## monoclinic Ba<sub>3</sub>Ag<sub>2</sub>Sb<sub>4</sub> (C2/m, #12)
GGA-PBEsol results
length of lattice vector a: 12.62 Å
b-axis lattice constant: 4.866 Å
length of lattice vector c: 9.598 Å
volumetric mass density: 6.449 g/cm³
average nearest-neighbor distance: 2.997 Å
∠(a, c) of the conventional cell: 103.2 deg

## MnFe3Sn4 (R3)
PET-OMat-S (machine-learned potential) results
lowest zone-center optical phonon frequency (negative if imaginary): 68.46 cm⁻¹

## InHF2 (P63/mmc)
HSE results
enthalpy of formation: -1.65 eV atom⁻¹

## cubic Mg<sub>2</sub>NiCd (Fm-3m, #225)
AM05 results
calculated band gap: 0.00 eV

## monoclinic C<sub>6</sub>H<sub>8</sub>N<sub>2</sub>O<sub>2</sub>Se (P2<sub>1</sub>/c, #14), cell parameters taken from C<sub>6</sub>H<sub>8</sub>N<sub>2</sub>O<sub>2</sub>S
HSE06+D3(BJ) results
remark: doubtful: the k-points may have missed a band edge, or a crossing of bands
conduction-band effective mass: 1.92 m_0

## Y3Lu3Zn2N2 (R-3m)
GGA-PBEsol results
calculated band gap: 0.00 eV

## HfSiGe2O8 (C2/m)
GGA-PBEsol results
lowest zone-center optical phonon frequency (negative if imaginary): 32.10 cm⁻¹
average high-frequency dielectric constant: 4.394
long-wavelength index of refraction (isotropic average): 2.096

## RuP4 (C2221), on the lattice of FeP4
GGA-PBEsol results
hole eff. mass (directional harmonic avg.): 0.297 m_0

## trigonal Sn<sub>3</sub>Pt<sub>2</sub>Te<sub>10</sub> (P-3m1, #164)
r²SCAN+D3(BJ) results
enthalpy of formation: -0.27 eV atom⁻¹

## triclinic C<sub>4</sub>H<sub>4</sub>N<sub>2</sub>O<sub>3</sub> (P-1, #2), external pressure of 1.5 GPa
r²SCAN+D4 results
V/N: 8.2 Å³/atom
observed: C4H4N2O3 (P-1) at ambient pressure: volume = 9.08 Å³/atom (150 K, diffraction)

## monoclinic ordered BaGeAs<sub>0.5</sub>P<sub>1.5</sub> (C2, #5), [001] axis strained uniaxially by -0.8%
GLLB-SC results
calculated band gap: 1.13 eV

## cubic TaIrCoCu (F-43m, #216)
PBEsol+SOC results
calculated band gap: 0.00 eV

## Hf4GaO8 (F-43m)
GGA-PBEsol results
remark: without LO-TO splitting
maximum zone-center phonon frequency (no LO-TO splitting): 574 cm⁻¹

## ordered InBr<sub>0.5</sub>I<sub>0.5</sub>, sheet
GGA-PBEsol results
remark: doubtful
electron affinity: 5.09 eV

## BiSbTe<sub>3</sub>, sheet
PBEsol+D3(BJ) results
electron affinity: 4.36 eV

## Mg2SnSe4 (Fd-3m), +1.6% biaxial strain in the (001) plane
GGA-PBEsol results
V/N: 24.8 Å³/atom